First-principles data

monoclinic Fe$_{4}$Al$_{13}$
functional: vdW-DF2
volume: 14.9 Å3/atom

TiMn2 (P63/mmc)
functional: PBE+D3
local spin moment on Ti: 0.00 μB
local spin moment on Mn: 0.00 μB

double perovskite lanthanum magnesium titanate
functional: vdW-DF3-opt2
unit cell dimension a: 5.551 angstrom
b: 5.590 angstrom
unit cell dimension c: 9.608 angstrom
∠(a, c): 125.20 °
measured: a = 5.564 Å (powder XRD, on the paper's own axes)

strontium diazide (Fddd)
functional: BLYP
unit cell dimension a: 6.225 angstrom
b: 11.733 angstrom
unit cell dimension c: 12.386 angstrom
measured: a = 6.12, b = 11.546, c = 11.826 Å (single crystal, single-crystal X-ray diffraction, on the paper's own axes)

tetragonal bismuth(III) oxyiodide (P4/nmm), structure from r2SCAN with the rVV10 vdW correction
functional: PBE0
computed VBM–CBM gap: 2.98 eV
measured: band gap 1.77 eV

rhombohedral chromic bromide
functional: LAK
magnetization M: 0.75 μB per atom
measured: saturation moment per atom 0.75 μB (extrapolated to 0 K)

titanium monoboride (Pnma)
functional: rev-vdW-DF2
magnetization M: 0.00 μB per atom

6H-Ba$_{3}$ZnSb$_{2}$O$_{9}$
functional: HSE06+D3
low-frequency dielectric constant: 19.0
measured: static permittivity 13 (ceramic, at 7.7 GHz)